With EAM (force field), we obtain for Ni (nickel) [I4/mmm] (under 8 GPa) (remark: doubtful: it relaxed to a cell whose proportions differ from the given one's by over 8%) a volume per atom of 10.3 Å³/atom. In experiments on Ni (Fm-3m) at ambient pressure, the volume is 10.94 Å³/atom (diffraction).

Calculations on HfN₃NbZr [Imm2] (uniaxial strain ε = -1% along [100]) with GGA-PBEsol yield a volume per atom of 11.2 Å³/atom.

With GGA-PBEsol, we obtain for Au₃In₂Sn [C2/m] a volume per atom of 20.8 Å³/atom.

With GGA-PBE, we obtain for CrHfTa₂W₂ [C2/m] a volume per atom of 17.4 Å³/atom.

Calculations on ordered Sb₂S₁.₅Te₁.₅ [C2/m] (-0.75% (100) biaxial strain) with MACE-MPA-0+D3(BJ) (machine-learned potential) yield a volume per atom of 28.4 Å³/atom.

With MACE-MPA-0 (machine-learned potential), we obtain for ordered Mg₀.₅Zn₀.₅O [R-3m] a volume per atom of 9.9 Å³/atom.

Calculations on Al₄GaN₆Y [Cm] with PET-OMAD-S+D3(BJ) (machine-learned potential) yield a volume per atom of 11.5 Å³/atom.

Calculations on SiGe [P3m1] (-2% uniaxial strain along [0001]) with Tersoff (force field) yield a volume per atom of 21.0 Å³/atom.

With PET-MAD-S 1.6 (machine-learned potential), we obtain for AlIn₂Lu [P4/mmm] a volume per atom of 21.6 Å³/atom.

Calculations on La₂O₆W [P2₁2₁2₁] with GGA-PBEsol yield a volume per atom of 14.6 Å³/atom. In experiments on La2O6W (Pmn21), the volume is 15.04 Å³/atom (298 K, diffraction).

With GGA-PBE, we obtain for Sc4Co4Ge5Si2 [I4/mmm] a volume per atom of 14.9 Å³/atom.

Calculations on InGaP2 [Cm] (+1.5% uniaxial strain along [100]) with GFN1-xTB (tight binding) yield a volume per atom of 24.2 Å³/atom.

With PET-OMat-S+D3(BJ) (machine-learned potential), we obtain for GaInSeTe [R3m] (+1.2% (0001) biaxial strain) a volume per atom of 30.0 Å³/atom.

Calculations on fluorite-type nickel disilicide with GGA-PBEsol yield a volume per atom of 13.2 Å³/atom. Measurements on NiSi2 (Fm-3m) find a volume of 13.17 Å³/atom (diffraction).

Calculations on Co3Pd5Ni2 [P3m1] (at 2.5 GPa) with SevenNet-0 (machine-learned potential) yield a volume per atom of 13.2 Å³/atom.

With rSCAN, we obtain for Fe₃LaSi₂ [P6/mmm] (-1.2% (0001) biaxial strain) a volume per atom of 15.1 Å³/atom.